First-principles data

[TASK] LuGaO3 (space group #156), -3.6% biaxial (0001) strain at constant perpendicular cell length: calculated band gap E_g = 2.69 eV
[rev-vdW-DF2] LaH2 (space group #225), in the LuH2 lattice: electronic density of states near the Fermi level (within about 0.2 eV) = 0.213 states/eV per atom, avg. Fermi velocity v_F = 7.283 10⁵ m/s
[revPBE] B2 CoTi: net spin moment = 0.44 μ_B/atom
[r2SCAN] SrTiO3 (space group P4mm), +1.6% biaxial strain in the (001) plane, other dimensions held (remark: doubtful): directionally averaged hole effective mass (harmonic mean) = 1.195 m_e
[rVV10] ordered SnS0.5Te0.25Se0.25 (space group #6): average distance from the Sn site to its first coordination shell = 2.751 Å
[PBEsol] HfZrTiN3 (space group #156), uniaxial strain ε = +1.6% along [11-20]: mean strain normal to the load axis = -0.415 %
[r2SCAN] HfO2 (space group #29): V/N = 11.0 Å^3/atom [measured: HfO2 (P21/c): volume = 11.53 Å³/atom (diffraction)]
[r2SCAN] berlinite AlPO4 (space group P3221): calculated minimum direct band gap = 6.253 eV
[PBEsol] delta′-Ti2N: lattice parameter a = 4.108 Å, unit-cell parameter c = 8.775 Å, density = 4.922 g/cm3, mean nearest-neighbour distance = 2.031 Å, minimum first-shell distance around Ti = 2.031 Å, maximum first-shell bond length around titanium = 2.060 Å [measured: a = 4.14, c = 8.805 Å (δ', 298 K, nominal composition, outside single-phase range); Ti2N (P42/mnm): density = 4.91 g/cm³ (X-ray density)]
[PBE+D3(BJ)] Ti4S5Se3 (space group P3m1), P3m1 order with 25% unlike pairs: electronic density of states near the Fermi level (within about 0.4 eV) = 0.424 states/eV per atom
[LDA] Mo2CoNiSi8 (space group #10), pressure: 8 GPa: electronic density of states near the Fermi level (within about 0.4 eV) = 0.318 states/eV per atom
[PBEsol] WGePbO6 (space group #3): V/N = 20.7 Å^3/atom
[rVV10] GeSb2S4 (space group #160), uniaxial strain ε = -0.5% along [0001] (remark: doubtful: the gap is so narrow that the bands may be inverted): m_e* = 1.23 m_e
[PET-MAD-S 1.6 (machine-learned potential)] NbMo3As4 (space group Pm), -0.5% biaxial strain in the (001) plane: V/N = 16.7 Å^3/atom
[AM05] ScAlO3 (space group #161): calculated minimum direct band gap = 4.845 eV
[HSE03] KTi2TaO6 (space group P4mm), at 5 GPa (remark: not the ground state): calculated band gap E_g = 0.00 eV